Computed values

PET-MAD-S 1.6 (machine-learned potential) predicts that HfFeGe (P-62m) (-1% biaxial strain in the (10-10) plane) has an average volume per atom of 14.8 Å^3/atom.
MACE-MPA-0 (machine-learned potential) gives TiBiAl2O6 (P4/mmm) an average volume per atom of 10.4 Å^3/atom.
AM05 predicts that Pb2ZrSnO6 (Fm-3m) (at 7.5 GPa) has an average volume per atom of 13.3 Å^3/atom.
SCAN predicts that Sc3InN4 (P21/m) (-0.75% uniaxial strain along [100]) has a harmonic mean of the directional hole effective masses of 0.543 m₀.
PBEsol predicts that rock-salt nickel oxide (remark: not the ground state) has an average volume per atom of 8.7 Å^3/atom. As measured, NiO (Fm-3m) has a volume of 9.12 Å³/atom (diffraction).
MACE-MPA-0 (machine-learned potential) gives NaV2O5 (Pmmn) (started as Pmn21) a relative energy E_rel (reference: Cmcm structure) of -18.09 meV/atom.
LDA gives PtPdNi2Si4 (Pm) (-1.6% biaxial strain in the (001) plane) an average volume per atom of 12.9 Å^3/atom.
PBEsol gives neodymium oxybromide (Cmme) (+1.5% uniaxial strain along [100], other dimensions held) (remark: doubtful: the gap is so narrow that the bands may be inverted) a harmonic mean of the directional hole effective masses of 8.486 m₀.
PBEsol gives PtCd2 (Fm-3m) an average volume per atom of 21.0 Å^3/atom.
LDA (VWN) predicts that TiTa5Ru6 (P2/m) (at 12 GPa) has an electronic density of states near the Fermi level (within about 0.4 eV) of 0.596 states/eV per atom.
PBE gives Ga4Al2P5As (Cm) (+1% biaxial strain in the (001) plane) an electron effective mass of 0.16 m₀.
PBEsol gives Pt5IrGe2Si (Pm) (remark: doubtful: it includes the strain energy of another functional's geometry) a formation energy of -0.39 eV/atom.
MACE-MPA-0 (machine-learned potential) gives RhCd2 (P4/mmm) a formation energy of -0.16 eV/atom.
PBE gives PbTi2HfO6 (R32) a net spin moment of 0.16 μ_B/atom.
PET-OMAD-S (machine-learned potential) predicts that a freestanding sheet of As4Se3S3 (+2% uniaxial strain along a shortest lattice vector, other dimensions held) (remark: doubtful: it relaxed to a cell whose proportions differ from the given one's by over 8%) has a total energy per atom referenced to zero strain of 0.703 meV/atom and a uniaxial stress (tension positive) of 0.226 N/m.
PBE predicts that Cu12Sn2SiGe (Fmm2) (-1% biaxial strain in the (010) plane) has an average volume per atom of 13.6 Å^3/atom.
optB88-vdW predicts that TaNb2Ru9 (P4/mmm) (-0.8% uniaxial strain along [110]) has an electronic density of states near the Fermi level (within about 0.4 eV) of 1.104 states/eV per atom.
PET-OMat-S (machine-learned potential) gives AlGaP2 (Pmmn) an average volume per atom of 16.7 Å^3/atom.
PBEsol predicts that a sheet of Sb (remark: doubtful) has a WF of 3.77 eV.
r²SCAN gives 4H-SiC (P63mc) (started as P63mc (form 1)) (remark: doubtful: it includes the strain energy of another functional's geometry) a formation energy of -0.35 eV/atom. As measured, it has a formation enthalpy of -66.6 kJ/mol (4H).
SevenNet-l3i5 (machine-learned potential) gives YGaAl2N4 (P2/m) a formation energy of -0.92 eV/atom.
r²SCAN predicts that indium phosphide (Pa-3) (on the lattice of InAs) has a lowest optical-branch frequency at the BZ center (negative for an imaginary mode) of 59.41 cm^-1.
r²SCAN+rVV10 gives rock-salt lanthanum nitride (Fm-3m) (+2.4% uniaxial strain along [001], other dimensions held) (remark: doubtful: the k-points may have missed a band edge, or a crossing of bands) a calculated lowest direct band-gap energy E_dir of 0.403 eV.
MEAM (force field) gives CrFeNi2 (Pmmm) (-1.6% biaxial strain in the (001) plane) an average volume per atom of 11.3 Å^3/atom.